Simulation summary

Q: What does rVV10 give for NiCoPd2Ca2P4 in C222, No. 21?
A: The density of states within about 0.4 eV of the Fermi level is 0.540 states/eV per atom, the spin polarisation near the Fermi level is -14.73 % and the largest spin moment on one atom is 0.864 μB.

Q: What does DFT-r2SCAN give for pyroxene-type GaBiO3 (-2.4% strain applied along the [001] axis)?
A: The lattice constant a is 5.447 Å, the lattice constant b is 5.190 Å, the lattice constant c is 9.730 Å, the density is 7.888 g/cm³, the mean distance to the nearest neighbour is 1.917 Å and the shortest distance from Ga to its first shell of neighbours is 1.847 Å.
Experiment gives GaBiO3 (Pcca) a = 5.416, b = 5.133, c = 9.937 Å (time-of-flight neutron powder diffraction, on the paper's own axes).

Q: What does DFT (LDA) give for diindium trisulfide in C2/m, No. 12 (+3% equibiaxial strain in (001))?
A: The energy relative to the unstrained cell is 13.16 meV/atom and the mean in-plane stress, positive in tension is 2.972 GPa.

Task: estimate the DFT-r2SCAN result for WPb3O6 in C2/m, No. 12.
Answer: energy of formation -1.7 eV per atom

Task: estimate the DFT-PBEsol result for tantalum(III) nitride in I4_1md, No. 109 (+0.8% equibiaxial strain in (001)).
Answer: volume 11 Å³ per atom
When unstrained TaN (P6/mmm) is measured, the volume is 11.28 Å³/atom (diffraction).

Task: estimate the RPA@r²SCAN result for InHf3N4 in Pm-3m, No. 221.
Answer: energy of mixing from HfN and InN in the Fm-3m structure 137.1 meV/atom

Task: estimate the DFT-PBEsol result for Ir2TiSc in Cmmm, No. 65.
Answer: density of states within about 0.2 eV of the Fermi level 0.581 states/eV per atom, mean Fermi velocity 4.696 10⁵ m/s, shear modulus (Hill average) 85.80 GPa, Young's modulus (Hill average) 226.8 GPa, Drude plasma energy (mean over directions) 5.202 eV and resistivity times mean free path, ρλ (mean over directions) 10.10 10⁻¹⁶ Ω m²

Task: estimate the PET-MAD-S 1.6 (machine-learned potential) result for SnInTlHgBr4 in Cm, No. 8 (remark: without LO-TO splitting).
Answer: top optical phonon 128 cm⁻¹

Q: What does PET-MAD-S 1.6 (machine-learned potential) give for Li3H2F in Immm, No. 71 (remark: without LO-TO splitting)?
A: The top optical phonon is 1022 cm⁻¹.

Q: What does rVV10 give for bismuth thiobromide in P2_1/m, No. 11?
A: The lowest optical phonon at the zone centre (negative if imaginary) is 25.08 cm⁻¹.

Task: estimate the HISS+SOC result for ZrPtGe in P-62m.
Answer: computed band gap 0.0 eV

Task: estimate the PBEsol+D3(BJ) result for Ga3InP2Sb2 in Pm, No. 6.
Answer: density of states within about 0.2 eV of the Fermi level 0.043 states/eV per atom

Task: estimate the DFT-HSE06 result for YRbSTe in R3m, No. 160.
Answer: computed band gap 2.1 eV

Task: estimate the DFT-HSE06 result for Nb3WO8 in Pm-3m (+2.4% uniaxial strain along [111], other dimensions held) (remark: without LO-TO splitting).
Answer: top optical phonon 610 cm⁻¹

Q: What does DFT (LDA) give for B2 VRu in Pm-3m?
A: The energy of formation is -0.2 eV per atom.

Q: What does DFT-PBEsol give for AlScN2 in P-4m2, No. 115 (pressure: 4.5 GPa) (remark: without LO-TO splitting)?
A: The top optical phonon is 673 cm⁻¹.

Q: What does rVV10 give for SnTiSe4 in C2/m, No. 12 (+2.4% equibiaxial strain in (100))?
A: The volume is 25 Å³ per atom.

Q: What does DFT-HSE06 give for SnZnSbP in Cc, No. 9?
A: The computed band gap is 0.9 eV.

Task: estimate the DFT-PBEsol result for Ga2In3Sb5 in R3m, No. 160 (remark: without LO-TO splitting).
Answer: top optical phonon 210 cm⁻¹

Task: estimate the DFT-r2SCAN result for Bi4O4TeS in Cmmm, No. 65 (remark: without LO-TO splitting).
Answer: top optical phonon 468 cm⁻¹

Q: What does PET-OMAD-S+D3(BJ) (machine-learned potential) give for Hf2SnS2Se4 in P3m1 (+3% biaxial strain in the (0001) plane)?
A: The volume is 23 Å³ per atom.

Q: What does DFT-PBEsol give for Ag3Cu2Mg3 in P-62m, No. 189?
A: The volume is 16 Å³ per atom.

Task: estimate the DFT-r2SCAN result for HgPb2CdSTe3 in Pm, No. 6.
Answer: mean electron mass 0.44 electron masses

Task: estimate the DFT-r2SCAN result for InAuNb3Hf in P1, No. 1.
Answer: lowest optical phonon at the zone centre (negative if imaginary) 61.56 cm⁻¹